Calculated properties

Crystal  Space group  System  expt.  Theory  Remark  Result
TaRh₂  Cmmm  -  -  RPA@r2SCAN  -  energy of formation -0.60 eV per atom
BaAs₂P  C2/m  -  -  r2SCAN  -  volume 27.2 Å³ per atom
SrTaP2O8  C2/m  +2% biaxial strain in the (001) plane  -  r2SCAN  -  density of states within about 0.4 eV of the Fermi level 0.313 states/eV per atom; energy relative to the unstrained cell 2.936 meV/atom; mean in-plane stress, positive in tension 1.724 GPa
L12 Fe₃Ge  -  -2% uniaxial deformation along [111]  -  SevenNet-0 (machine-learned potential)  without LO-TO splitting  top optical phonon 224 cm⁻¹
Rb₄K₂Au₄BrCl  Imm2  -  -  r2SCAN  -  hole mass (harmonic mean over directions) 0.312 m_e; highest zone-centre vibration of the computed cell 128.1 cm⁻¹; energy of mixing from Rb6Au4BrCl and K6Au4BrCl in the I4/mmm structure 3.959 meV/atom
ScMn5  F-43m  -  -  HSE06  not the ground state; doubtful  shear modulus (Hill average) 31.41 GPa; Young's modulus (Hill average) 78.79 GPa; elastic constant C11 99.25 GPa; elastic constant C12 30.51 GPa; elastic constant C44 29.58 GPa; Poisson's ratio (Hill average) 0.254
HfWSe4  C2/m  -  -  HSE06  -  density of states within about 0.2 eV of the Fermi level 0.428 states/eV per atom
HfRhCuSi₂  I-4m2  -  -  BEEF-vdW  -  density of states within about 0.2 eV of the Fermi level 0.434 states/eV per atom
Ti₃Mo₂  R-3m  -  -  PBEsol  -  energy of formation -0.12 eV per atom
Ir₂SOCl₂  Pm  -  -  RPA@r2SCAN  doubtful: the cell and its end members may not have kept one structure  energy of mixing from IrSCl and IrOCl in the P3m1 structure 9.113 meV/atom
ordered Cd₀.₂₅Zn₀.₇₅S  Amm2  +1.6% biaxial strain in (001), no Poisson relaxation  Cd0.25Zn0.75S (alloy, P63mc): band gap 3.2 eV (film, optical absorption)  PBEsol  -  calculated band gap 1.52 eV
SrRhGa₃  I4mm  -  -  r2SCAN  -  energy of formation -0.59 eV per atom
GeSi2  P-3m1  -  -  GW (G0W0@LDA)  -  calculated smallest direct gap 1.589 eV
ferroelectric lithium niobate  -  +1% biaxial strain in (11-20), no Poisson relaxation  unstrained LiNbO3 (R-3): highest zone-centre phonon 738 cm⁻¹ (powder, Raman scattering)  HSE06  without LO-TO splitting  top optical phonon 908 cm⁻¹
ordered Mg₀.₅Cd₀.₅O  I-42d  -  -  PBEsol  -  mean electron mass 0.23 electron masses
V3In  Pm-3n  on the lattice of Ta3In  -  PBEsol+SOC  -  density of states within about 0.2 eV of the Fermi level 1.630 states/eV per atom; largest spin moment on one atom 0.535 μB; largest orbital moment on one atom, in size 0.018 μB
Sr₂Ca₂SiGeO₈  C2  -  -  HSE06  -  highest zone-centre vibration of the computed cell 900.3 cm⁻¹; energy of mixing from Sr4SiGeO8 and Ca4SiGeO8 in the F222 structure 0.139 meV/atom
Na₄PdPtH₄  Cmmm  -  -  r2SCAN+SOC  -  density of states within about 0.2 eV of the Fermi level 0.053 states/eV per atom
ditungsten carbide (W₂C)  I4/mcm  -  -  TM  -  volume 11.9 Å³ per atom
Au₂MnGeS₄  I-4  -  -  PBEsol  doubtful: the gap is so narrow that the bands may be inverted  mean electron mass 0.08 electron masses
MgZnSi₂Sb₄  I-4  -  -  HSE12s  -  calculated band gap 1.11 eV
BaZn₂SiGe  Imm2  -  -  HSE06  -  density of states within about 0.2 eV of the Fermi level 0.217 states/eV per atom
In₅Al₂P₄As₃  R3m  -  -  HSE06  doubtful: it includes the strain energy of another functional's geometry  energy of formation -0.41 eV per atom
33R-silicon carbide  -  -  band gap 3.0 eV (33R, 4.2 K)  HSE06  -  calculated band gap 2.89 eV